Calculated properties

When Al4CdAs2Se4 (No. 21) is calculated with r²SCAN+rVV10, the computed E_gap is 2.0 eV.
We ran r²SCAN+U on ilmenite TiCoO3 and found that its computed E_gap is 2.9 eV. As measured, it has a band gap of 2.28 eV.
We ran hybrid DFT (HSE06) on BaLiBO3 (No. 198) and found that its computed E_gap is 5.4 eV.
We ran DFT (r2SCAN) on WP3 (tungsten phosphide) (No. 62) and found that its computed E_gap is 0.0 eV.
When Cd10GdNaO8S4 (No. 1) is calculated with hybrid DFT (HSE06), the computed E_gap is 1.6 eV.
When Ca24Mg7AuO32 (calcium magnesium gold oxide) (No. 12) is calculated with PBE0, the computed E_gap is 3.0 eV.
When Cu6Mg6Sr6Ba3As4P8 (No. 12) is calculated with hybrid DFT (HSE06), the computed E_gap is 0.8 eV.
We ran DFT (r2SCAN) on AuCu3-type Pd3Mg and found that its computed E_gap is 0.0 eV.
We ran DFT (r2SCAN) on Y2NaPS2 (No. 164) and found that its computed E_gap is 1.1 eV.
When Al2MgGe2N4 (No. 164) is calculated with DFT (r2SCAN), the computed E_gap is 2.2 eV.
When Ba4AgTa3O12 (barium silver tantalum oxide) (No. 229) is calculated with hybrid DFT (HSE06), the computed E_gap is 2.3 eV.
When Na2Mo3O10 (sodium molybdenum oxide) (No. 15) is calculated with an optimally tuned hybrid with spin-orbit coupling, the computed E_gap is 5.5 eV.
We ran GW (G0W0 from r²SCAN) on epsilon-Lu2S3 and found that its computed E_gap is 4.1 eV. As measured, it has a band gap of 3.44 eV (295 K, optical absorption edge).
We ran hybrid DFT (HSE06) on Ca6BiGe8O24 (C2) and found that its computed E_gap is 1.8 eV.
We ran DFT (r2SCAN) on Th3N4 (thorium nitride) (No. 220) and found that its computed E_gap is 2.2 eV. Experiment gives Th3N4 (R-3m) a band gap of 1.7 eV.
We ran DFT (r2SCAN) on Hf10C6As5 (P2/m) and found that its computed E_gap is 0.0 eV.
We ran hybrid DFT (HSE06) on spinel In2MgO4 and found that its computed E_gap is 3.5 eV.
When AgPdIn2Te4 (silver palladium indium telluride) (No. 121) is calculated with r²SCAN+rVV10, the computed E_gap is 0.0 eV.
We ran hybrid DFT (HSE06) on W12Po2Se11S11 (Cm) and found that its computed E_gap is 1.0 eV.
We ran r²SCANh on Sn15MoGe16Si31As (No. 1) and found that its computed E_gap is 0.6 eV.
We ran DFT (r2SCAN) on Pt3Ag2Au3B (platinum silver gold boride) (No. 189) and found that its computed E_gap is 0.0 eV.
When MoSi2P4 (No. 160) is calculated with hybrid DFT (HSE06), the computed E_gap is 1.2 eV.
When Sr3Sc4O9 (R3) is calculated with hybrid DFT (HSE06), the computed E_gap is 5.5 eV.
We ran hybrid DFT (HSE06) on Sr2GaSbO6 (I4/m) and found that its computed E_gap is 3.2 eV. In the lab, it shows a band gap of 3.52 eV (powder, 295 K, diffuse reflectance).
We ran hybrid DFT (HSE06) on GaNb4Se8 (F-43m) and found that its computed E_gap is 0.3 eV. Experimentally, GaNb4Se8 (F-43m) has a band gap of 0.12 eV (cubic lacunar spinel (high-temperature phase), single crystal, four-probe dc resistivity).
When Cd7PbCl12F6 (No. 149) is calculated with HSE06+D3, the computed E_gap is 3.0 eV.
We ran DD-RSH-CAM with spin-orbit coupling on tetragonal As2O5 and found that its computed E_gap is 5.9 eV.
We ran hybrid DFT (HSE06) on ZnSc5Nb6O24 (zinc scandium niobium oxide) (No. 1) and found that its computed E_gap is 1.9 eV.
When Na3TaO4 (sodium tantalum oxide) (No. 12) is calculated with hybrid DFT (HSE06), the computed E_gap is 6.3 eV.
We ran PBE0 on Ga2Mg21Ca11Li2O36 (No. 156) and found that its computed E_gap is 5.2 eV.
When CuTaO3 (copper tantalum oxide) (No. 12) is calculated with r²SCAN+U+rVV10, the computed E_gap is 2.3 eV. Experiment gives CuTaO3 (R-3c) a band gap of 2.23 eV (powder, diffuse reflectance).
When CaHg3Cd3O7HCl (No. 164) is calculated with HSE06+D3, the computed E_gap is 2.4 eV.